DFT results

With PBE0@PBE, we obtain for 6H-SiC a calculated energy band gap of 3.56 eV. In experiments on SiC (P63mc), the band gap is 2.9 eV (6H, 300 K, indirect).
With r²SCAN, we obtain for tetragonal ZrS [P4/nmm, tetragonal] (applied [100]–[001] shear of +2.25%) a calculated energy band gap of 0.00 eV. In the lab, unstrained ZrS (NaCl type, Fm-3m) shows a band gap of 0 eV (a metal, no gap).
Calculations on NbRh [P4/mmm] with r²SCAN yield a calculated energy band gap of 0.00 eV. In the lab, it shows a band gap of 0 eV (L1_0, a metal, no gap).
Calculations on rhombohedral Ba2N [R-3m, rhombohedral] (applied [11-20]–[0001] shear of +6.75%) with GGA-PBEsol yield a calculated energy band gap of 0.00 eV. In the lab, unstrained Ba2N (R-3m) shows a band gap of 0 eV (metallic, no gap).